First-principles data

When L12 Ti3Al (space group Pm-3m) is calculated with PBEsol, the shear modulus G is 72 GPa and the Young's modulus (Y) is 179 GPa. As measured, Ti3Al (P63/mmc) has a shear modulus of 59 GPa. As measured, Ti3Al (α2, P63/mmc) has a Young's modulus of 145 GPa.
When a film of wurtzite-derived Zn$_2$PN$_3$(100) on tetragonal CuInSe$_2$(101) is calculated with r²SCAN+rVV10, the ideal work of separation (W$_{sep}$) is 0.653 J m⁻², the shortest nearest-neighbour distance across the interface is 1.87 angstrom and the interfacial dipole energy is -0.609 eV.
When a film of orthorhombic ScGe(001) on rhombohedral Sb$_2$TeSe$_2$(0001) is calculated with r²SCAN+rVV10 (remark: this method failed a lab check: work of separation), the ideal work of separation (W$_{sep}$) is 0.767 J m⁻².
We ran r2SCAN on ZnGa$_6$GeP$_8$ (space group #111) and found that its K$_0$ is 87 GPa.
We ran r²SCAN+rVV10 on P63mc CdBr2(0001) on Pmn21 Cu2HgSiSe4(010) and found that its ideal work of separation (W$_{sep}$) is 0.229 J m⁻², its shortest nearest-neighbour distance across the interface is 3.58 angstrom and its interfacial dipole energy is -0.0503 eV.
When ML GaS on a RuO$_2$(110) electrode is calculated with r²SCAN+rVV10 with HSE06 band edges (remark: this method failed a lab check: a barrier's change between two contacts, against spectra), the n-type Schottky barrier height is 1.87 eV and the p-type Schottky barrier height is 1.41 eV.
We ran r²SCAN+rVV10 on a film of cubic Si(110) on rhombohedral LaAlO$_3$(10$\bar{1}$4) and found that its ideal work of separation (W$_{sep}$) is 2.07 J m⁻², its shortest nearest-neighbour distance across the interface is 1.75 angstrom and its interfacial dipole energy is 2.46 eV.
When Ta$_2$CoB$_3$ (space group #191) is calculated with r2SCAN, the misfit strain for the best symmetry-preserving match to ZnO(0001) is 1.6 %, the MCIA on ZnO(0001) (mismatch ≤ 2%) is 36 Å², the misfit strain ε on the ZnO(0001) substrate (optimal simple match with symmetry preserved) is 1.6 % and the lattice mismatch strain with the ZnO(0001) substrate at the best simple match is 1.6 %.